diopside (CaMgO6Si2) (C2/c, #15) by DFT-LDA => density ρ 3.380 g/cm^3, average distance from each atom to its closest neighbor 1.725 angstrom, unit-cell parameter a 9.674 angstrom, lattice parameter b 8.769 angstrom, lattice parameter c 5.211 angstrom, β (conventional cell) 105.7 deg [expt.: density = 3.29 g/cm³ (diopside, single crystal), a = 9.752, b = 8.926, c = 5.248 Å (powder XRD, on the paper's own axes)]